Simulation summary

Calculations on Mg6TiSe8 (Fm-3m) with DFT (PBEsol) yield a strong-absorption edge at α = 10 × 10⁴ cm⁻¹ of 1.064 eV, a reflectivity at 589 nm of 27.88 %, an optical constant n at 589 nm of 3.162, an extinction coefficient at 589 nm of 0.466, an optical constant n at 193 nm of 2.096 and an extinction coefficient at 193 nm of 2.028. With revM06, we obtain for 2H-strontium nickelate (under 3 GPa) a strong-absorption edge at α = 10 × 10⁴ cm⁻¹ of 5.461 eV, a reflectivity at 589 nm of 14.31 %, an optical constant n at 589 nm of 2.217, an extinction coefficient at 589 nm of 0.000, an optical constant n at 193 nm of 2.378 and an extinction coefficient at 193 nm of 1.572. With DFT (PBEsol), we obtain for bismuth trisulfide (Bi<sub>2</sub>S<sub>3</sub>) (P-42<sub>1</sub>c, #114) a strong-absorption edge at α = 10 × 10⁴ cm⁻¹ of 1.774 eV, a reflectivity at 589 nm of 49.01 %, an optical constant n at 589 nm of 4.867, an extinction coefficient at 589 nm of 1.938, an optical constant n at 193 nm of 0.990 and an extinction coefficient at 193 nm of 1.766. With LC-ωPBE, we obtain for MgSiO3 post-perovskite (Cmcm) (at 4.5 GPa) a strong-absorption edge at α = 10 × 10⁴ cm⁻¹ of 14.08 eV, a reflectivity at 589 nm of 4.531 %, an optical constant n at 589 nm of 1.541, an extinction coefficient at 589 nm of 0.000, an optical constant n at 193 nm of 1.579 and an extinction coefficient at 193 nm of 0.000. Experiment gives MgSiO3 (clinoenstatite, P21/c) at ambient pressure a refractive index of 1.654 (at 589 nm). With evGW0@PBEsol, we obtain for Au<sub>2</sub>CdSiSe<sub>4</sub> (Pmn2<sub>1</sub>, #31) a strong-absorption edge at α = 10 × 10⁴ cm⁻¹ of 2.830 eV, a reflectivity at 589 nm of 26.99 %, an optical constant n at 589 nm of 3.157, an extinction coefficient at 589 nm of 0.125, an optical constant n at 193 nm of 1.985 and an extinction coefficient at 193 nm of 1.752. With HSE06 hybrid DFT, we obtain for Sc<sub>2</sub>VAsO<sub>8</sub> (Amm2, #38) (under biaxial strain of +1.5% in the (001) plane) a strong-absorption edge at α = 10 × 10⁴ cm⁻¹ of 5.486 eV, a reflectivity at 589 nm of 9.540 %, an optical constant n at 589 nm of 1.894, an extinction coefficient at 589 nm of 0.000, an optical constant n at 193 nm of 1.988 and an extinction coefficient at 193 nm of 0.630. Calculations on potassium cyanide (KCN) (Cc, #9) (under 0.5 GPa) with mTASK yield a strong-absorption edge at α = 10 × 10⁴ cm⁻¹ of 8.545 eV, a reflectivity at 589 nm of 2.947 %, an optical constant n at 589 nm of 1.415, an extinction coefficient at 589 nm of 0.000, an optical constant n at 193 nm of 1.535 and an extinction coefficient at 193 nm of 0.000. When KCN (Fm-3m) at ambient pressure is measured, the refractive index is 1.41 (single crystal, at 589 nm, 298 K). With r2SCAN+rVV10, we obtain for SrAsH (R3m, #160) a strong-absorption edge at α = 10 × 10⁴ cm⁻¹ of 2.142 eV, a reflectivity at 589 nm of 29.27 %, an optical constant n at 589 nm of 3.303, an extinction coefficient at 589 nm of 0.403, an optical constant n at 193 nm of 1.958 and an extinction coefficient at 193 nm of 1.925. Calculations on SnCdSSe (P2/m, #10) with r2SCAN meta-GGA yield a strong-absorption edge at α = 10 × 10⁴ cm⁻¹ of 1.496 eV, an optical constant n at 589 nm of 4.017 and an extinction coefficient at 193 nm of 1.837. Calculations on alpha-CO (P213) (-2.4% uniaxial strain along [001]) with HSE06+D3 yield a strong-absorption edge at α = 10 × 10⁴ cm⁻¹ of 8.009 eV, a reflectivity at 589 nm of 2.113 %, an optical constant n at 589 nm of 1.340, an extinction coefficient at 589 nm of 0.000, an optical constant n at 193 nm of 1.455 and an extinction coefficient at 193 nm of 0.000. In experiments on CO (P213), the refractive index is 1.3 (film, at 632.8 nm, 20 K, laser interferometry). With mBJ, we obtain for orthorhombic perovskite cadmium metatitanate (Pnma, #62) a strong-absorption edge at α = 10 × 10⁴ cm⁻¹ of 3.487 eV, a reflectivity at 589 nm of 17.30 %, an optical constant n at 589 nm of 2.425, an extinction coefficient at 589 nm of 0.000, an optical constant n at 193 nm of 1.849 and an extinction coefficient at 193 nm of 1.208. Calculations on NaCdF<sub>3</sub> (R3c, #161) (ε_[11-20] = +2%, uniaxial) with TASK yield a strong-absorption edge at α = 10 × 10⁴ cm⁻¹ of 7.383 eV, a reflectivity at 589 nm of 2.025 %, an optical constant n at 589 nm of 1.332, an extinction coefficient at 589 nm of 0.000, an optical constant n at 193 nm of 1.452 and an extinction coefficient at 193 nm of 0.001. Calculations on matlockite-type bismuthyl bromide ((001) plane strained biaxially by -4.5%, remaining dimensions unchanged) with HSE06+D3 yield a strong-absorption edge at α = 10 × 10⁴ cm⁻¹ of 4.704 eV, a reflectivity at 589 nm of 17.76 %, an optical constant n at 589 nm of 2.457, an extinction coefficient at 589 nm of 0.000, an optical constant n at 193 nm of 2.789 and an extinction coefficient at 193 nm of 1.959. In the lab, BiOBr (layered BiOBr, P4/nmm) shows a refractive index of 2.2 (nanostructure, at 1550 nm, in the basal plane, spectral ellipsometry). With r2SCAN meta-GGA, we obtain for PbSnO3 (R3c) a strong-absorption edge at α = 10 × 10⁴ cm⁻¹ of 3.755 eV, a reflectivity at 589 nm of 17.34 %, an optical constant n at 589 nm of 2.427, an extinction coefficient at 589 nm of 0.000, an optical constant n at 193 nm of 2.534 and an extinction coefficient at 193 nm of 1.498. With HSE06 hybrid DFT, we obtain for aluminium tetraoxycarbide (Al<sub>4</sub>CO<sub>4</sub>) (Cmc2<sub>1</sub>, #36) a strong-absorption edge at α = 10 × 10⁴ cm⁻¹ of 6.300 eV, a reflectivity at 589 nm of 7.223 %, an optical constant n at 589 nm of 1.735, an extinction coefficient at 589 nm of 0.000, an optical constant n at 193 nm of 2.099 and an extinction coefficient at 193 nm of 0.160. Measurements on Al4CO4 (orthorhombic) find a refractive index of 2.01 (at 589 nm, greatest principal value). With HLE17, we obtain for Mg2AsN3 (Cmc21) (+2.25% shear strain between [100] and [001]) a strong-absorption edge at α = 10 × 10⁴ cm⁻¹ of 4.376 eV, a reflectivity at 589 nm of 13.18 %, an optical constant n at 589 nm of 2.140, an extinction coefficient at 589 nm of 0.000, an optical constant n at 193 nm of 2.631 and an extinction coefficient at 193 nm of 0.695.